Calculated properties

compound & symmetry & system & expt. & theory & remark & result \\
\hline
I$_{8}$BrCl$_{3}$ & P1, No. 1 & - & - & HSE06+D3(BJ) & - & calculated band gap E$_{g}$ 2.36 eV \\
CuIn3Sb2Te2 & P-4m2 & -3% uniaxial strain along [100], other dimensions held & - & r²SCAN & - & strain energy 7.802 meV atom⁻¹; uniaxial stress (+ tensile, − compressive) -2.604 GPa \\
A15 elemental iron & Pm-3n, No. 223 & biaxially strained by -1.2% in the (001) plane & - & GGA-PBEsol & without LO-TO splitting & highest phonon wavenumber at q = 0 (without LO–TO splitting) 386 1/cm \\
Ti$_{2}$CrN & P-3m1, No. 164 & - & - & r²SCAN & - & c$_{33}$ 271.3 GPa; c$_{44}$ 75.39 GPa; highest zone-center phonon frequency of the computed cell 566.7 1/cm; largest on-site spin moment 3.033 Bohr magnetons; VRH Poisson's ratio 0.205; longitudinal acoustic velocity (polycrystalline average) 7.089 km s⁻¹ \\
Ag$_{5}$Au & Pmmm, No. 47 & - & - & LDA & - & V/N 16.2 Å^3/atom \\
YCo$_{4}$Ga & F-43m, No. 216 & uniaxially strained by -3% along [001], zero transverse strain & - & GGA-PBEsol & - & lowest zone-center optical phonon frequency (negative if imaginary) 115.0 1/cm \\
K2NiF4-type rubidium tetrafluorozincate & I4/mmm, No. 139 & - & - & GGA-PBEsol & - & V/N 16.6 Å^3/atom \\
Ir$_{7}$Ru & P-6m2, No. 187 & - & - & PET-OMAD-S (machine-learned potential) & - & polycrystalline transverse sound velocity 2.920 km s⁻¹; θ$_{D}$ from elastic constants 402.6 K \\
Ru$_{3}$Ga & I4/mmm, No. 139 & - & - & GGA-PBEsol & - & bulk modulus K 275 GPa \\
Cu$_{2}$TlGaS$_{4}$ & I-4, No. 82 & - & - & WC & - & calculated band gap E$_{g}$ 0.00 eV \\
Hf$_{6}$CO$_{2}$ & P-31m, No. 162 & - & - & r²SCAN & - & phonon resistivity ρ$_{ph}$ perpendicular to c at T = 300 K 117.1 μΩ cm; phonon-limited electrical resistivity ρ$_{c}$ at 300 K 142.2 μΩ cm; dimensionless electron–phonon coupling λ$_{el}$-ph 0.861; mean free path of electrons at 300 K 1.702 nm \\
Mo$_{6}$Sn$_{2}$O & Fm-3m, No. 225 & - & - & GGA-PBEsol & - & mean density of states in a window of roughly ±0.2 eV centred on E$_{F}$ 0.840 states/eV per atom; G$_{H}$ 47.48 GPa; VRH-averaged elastic modulus E 132.8 GPa; c$_{11}$ 290.6 GPa; c$_{12}$ 181.2 GPa; c$_{44}$ 43.19 GPa \\
tellurium & P3$_{1}$21, No. 152 & - & band gap 0.33 eV & TASK & - & calculated band gap E$_{g}$ 0.75 eV \\
tulameenite (FePt$_{2}$Cu) & - & - & - & HISS & - & calculated band gap E$_{g}$ 0.00 eV \\
GeCl4 & C2/c & at 3 GPa & - & B3PW91 & - & calculated band gap E$_{g}$ 5.77 eV \\
Ru$_{2}$Si & P-62m, No. 189 & - & - & GGA-PBEsol & - & V/N 13.2 Å^3/atom \\
ZnCd3SeTe3 & Pmm2 & - & - & r²SCAN & doubtful & total (electronic + ionic) dielectric constant 10.9 \\
L12 triiron aluminide & - & - & Fe3Al (Fm-3m): density 6.7 g/cm³ & r²SCAN & - & crystallographic density D$_{x}$ 6.680 g cm⁻³; mean distance to the closest neighbouring atom 2.576 Å; average nearest-neighbor distance around Al (CN = 12) 2.576 Å \\
BaPd$_{2}$Ga & R-3m, No. 166 & - & - & optB88-vdW & - & mean density of states in a window of roughly ±0.2 eV centred on E$_{F}$ 0.480 states/eV per atom; mean Fermi speed 5.130 10⁵ m/s \\
Na2H2S & C2/c & - & - & evGW0@r²SCAN & - & calculated E$_{g}$ (direct) 6.276 eV \\
PtGaSi & F-43m, No. 216 & - & - & SG4 & - & mean density of states in a window of roughly ±0.2 eV centred on E$_{F}$ 0.340 states/eV per atom; mean Fermi speed 9.180 10⁵ m/s; G$_{H}$ 22.92 GPa; VRH-averaged elastic modulus E 65.46 GPa; c$_{11}$ 174.2 GPa; c$_{12}$ 140.8 GPa \\
CdAgPt$_{2}$In$_{2}$ & P-4m2, No. 115 & - & - & HSE & - & ΔH$_{f}$ -0.37 eV per atom \\
La2Bi2O4SeS & Pm & - & - & r²SCAN+D4 & - & highest zone-center phonon frequency of the computed cell 443.7 1/cm; formation energy referenced to the P21/m phases of LaBiO$_{2}$Se and LaBiO$_{2}$S 2.913 meV atom⁻¹ \\
NbVO$_{5}$ & Ama2, No. 40 & biaxially strained by +3.6% in the (001) plane & - & GGA-PBEsol & without LO-TO splitting & highest phonon wavenumber at q = 0 (without LO–TO splitting) 1027 1/cm \\
MgTa$_{2}$Se$_{6}$ & Imm2, No. 44 & - & - & r²SCAN & - & V/N 25.1 Å^3/atom \\
Pd$_{4}$ZnCuAl$_{2}$ & Cmmm, No. 65 & - & - & TM & - & ΔH$_{f}$ -0.66 eV per atom \\
Ag$_{4}$AuSn & C2, No. 5 & - & - & MS-B86bl & - & mean density of states in a window of roughly ±0.4 eV centred on E$_{F}$ 0.256 states/eV per atom \\
HfTi$_{2}$O & Cmmm, No. 65 & - & - & r²SCAN & - & V/N 14.5 Å^3/atom \\
Ti$_{3}$Ta$_{3}$Si$_{4}$ & Amm2, No. 38 & - & - & GAM & - & mean density of states in a window of roughly ±0.2 eV centred on E$_{F}$ 0.326 states/eV per atom \\
InAl$_{2}$P$_{3}$ & I-4m2, No. 119 & - & - & r²SCAN & - & G$_{H}$ 45.17 GPa; VRH-averaged elastic modulus E 114.8 GPa; c$_{11}$ 153.8 GPa; c$_{12}$ 34.32 GPa; c$_{13}$ 62.90 GPa \\
C$_{2}$BrNO & P-1, No. 2 & - & - & SevenNet-0+D3(BJ) (machine-learned potential) & doubtful: it relaxed to a cell whose proportions differ from the given one's by over 8% & lowest zone-center optical phonon frequency (negative if imaginary) 42.84 1/cm \\
SnSi$_{5}$ & Imm2, No. 44 & in the GeSi$_{5}$ lattice & - & HSE03 & - & calculated E$_{g}$ (direct) 0.785 eV \\